{"formula": "rock-salt YS", "sg": "Fm-3m", "expt.": "volume = 20.65 Å³/atom (diffraction)", "xc": "PW91", "cell volume per atom [Å³ per atom]": 21.2}
{"formula": "InSnBr3", "sg": "Pnma", "xc": "DFT (PBEsol)", "cell volume per atom [Å³ per atom]": 31.6}
{"formula": "tetragonal ZnPbO2", "sg": "P4mm", "case": "uniaxially strained by +2% along [100]", "xc": "rev-vdW-DF2", "E_strain [meV atom⁻¹]": 0.146, "applied uniaxial stress (σ > 0 for tension) [GPa]": 0.156}
{"formula": "monoclinic TiSn3S8", "sg": "Pm", "case": "under biaxial strain of +1.6% in the (001) plane, other dimensions fixed", "xc": "PBE+D3(BJ)", "average distance from each atom to its closest neighbor [Å]": 2.534, "smallest first-neighbour distance of tin [Å]": 2.557, "longest Sn–neighbour distance in the first coordination sphere [Å]": 2.687}
{"formula": "cubic W3Pt", "sg": "Pm-3m", "xc": "DFT (r2SCAN)", "remark": "doubtful: it includes the strain energy of another functional's geometry", "ΔEf [eV atom⁻¹]": 0.03}
{"formula": "tetragonal barium zirconate", "sg": "P4mm", "case": "lattice parameters set to PbZrO3 values", "expt.": "unstrained BaZrO3 (cubic perovskite, Pm-3m): smallest direct gap = 4.86 eV (UV-visible transmittance)", "xc": "GW (G0W0@PBE)", "theoretical lowest direct bandgap [eV]": 4.831}
{"formula": "tetragonal Ta3W2Pt5", "sg": "P4/mmm", "case": "-0.75% equibiaxial strain in (001)", "xc": "DFT (PBE)", "cell volume per atom [Å³ per atom]": 15.8}
{"formula": "cubic AlGe2TaO6", "sg": "Fm-3m", "case": "at 2.5 GPa", "xc": "DFT (LDA)", "directionally averaged hole effective mass (harmonic mean) [m0]": 0.402}
{"formula": "Ti2MoC2Si", "sg": "P63mc", "xc": "DFT (PBE)", "DOS within ~0.4 eV of EF [states/eV per atom]": 0.360}
{"formula": "tin monoxide", "case": "2D slab, ΔL/L0 = +2.25% along the in-plane direction orthogonal to a shortest lattice vector, other dimensions clamped", "xc": "DFT (PBE)", "valence band maximum below the vacuum level [eV]": 5.27}
{"formula": "ordered Mo0.25W0.75O2", "case": "2D slab", "xc": "HSEsol", "theoretical lowest direct bandgap [eV]": 2.680}
{"formula": "33R-SiC", "sg": "R3m", "case": "-3% uniaxial strain along [11-20]", "expt.": "unstrained SiC (3C, F-43m): smallest direct gap = 6.0 eV (298 K)", "xc": "GFN1-xTB (tight binding)", "theoretical lowest direct bandgap [eV]": 2.950}
{"formula": "tetragonal ordered Sn0.5Ge0.25Si0.25", "sg": "P-4m2", "case": "at 1.5 GPa", "xc": "PET-MAD-S 1.6 (machine-learned potential)", "remark": "without LO-TO splitting", "highest-frequency Γ mode without LO–TO splitting [cm^-1]": 336}
{"formula": "trigonal Na2CoNiO4", "sg": "P-3m1", "xc": "DFT (PBEsol)", "magnetic moment [μ_B/atom]": 0.13}
{"formula": "hexagonal ordered In0.5Ga0.5S", "sg": "P-6m2", "case": "+1.5% equibiaxial strain in (0001)", "xc": "PBE+D3(BJ)", "lowest zone-centre optic mode frequency (negative when imaginary) [cm^-1]": 18.56}
{"formula": "rhombohedral In6WO12", "sg": "R-3", "case": "uniaxially strained by -0.5% along [1-100]", "expt.": "unstrained In6WO12 (rhombohedral, R-3): a = 9.48, c = 8.941 Å (powder, X-ray diffraction)", "xc": "DFT (r2SCAN)", "c [Å]": 8.984, "mass density [g/cm^3]": 7.518, "average distance from each atom to its closest neighbor [Å]": 2.023, "smallest first-neighbour distance of oxygen [Å]": 1.930, "longest O–neighbour distance in the first coordination sphere [Å]": 2.260, "⟨ε⊥⟩ [%]": 0.170}
{"formula": "FeNi", "sg": "R-3m", "xc": "DFT (LDA)", "remark": "doubtful: it includes the strain energy of another functional's geometry", "ΔEf [eV atom⁻¹]": 0.03}
{"formula": "W3MoS4Te4", "sg": "Pm", "xc": "PBE+D3(BJ)", "cell volume per atom [Å³ per atom]": 21.3}
{"formula": "2H-tungsten diselenide", "sg": "P63/mmc", "case": "+0.8% equibiaxial strain in (0001)", "expt.": "unstrained WSe2 (P63/mmc): volume = 20.15 Å³/atom (diffraction)", "xc": "PBE+D3(BJ)", "cell volume per atom [Å³ per atom]": 20.1}
{"formula": "GeCrTe3", "case": "sheet", "xc": "DFT (PBEsol)", "largest local magnetic moment (spin contribution) [Bohr magnetons]": 2.990}
{"formula": "Nd2Ir2O7", "sg": "Fd-3m", "case": "+4.5% biaxial strain in the (001) plane, other dimensions held", "xc": "SevenNet-l3i5 (machine-learned potential)", "E_strain [meV atom⁻¹]": 63.96, "⟨σ∥⟩ (tension positive) [GPa]": 16.24}
{"formula": "body-centered cubic vanadium", "expt.": "shear modulus = 46.09 GPa (bcc), Young's modulus = 127.6 GPa (A2), C11 = 229 GPa (single crystal, 300 K), C12 = 118.7 GPa (bcc, single crystal, 298 K), C44 = 43 GPa (single crystal, 300 K)", "xc": "MEAM (force field)", "Hill-averaged shear modulus GH [GPa]": 52.25, "Young's modulus E in the Hill approximation [GPa]": 141.3, "elastic modulus C11 [GPa]": 233.0, "elastic modulus C12 [GPa]": 121.8, "elastic modulus C44 [GPa]": 50.11}
{"formula": "rhombohedral PbHg3Se2Te2", "sg": "R3m", "xc": "PET-OMat-S (machine-learned potential)", "remark": "without LO-TO splitting", "highest-frequency Γ mode without LO–TO splitting [cm^-1]": 122}
{"formula": "TiSiC2", "sg": "P63mc", "xc": "optB88-vdW", "remark": "doubtful: it includes the strain energy of another functional's geometry", "ΔEf [eV atom⁻¹]": -0.20}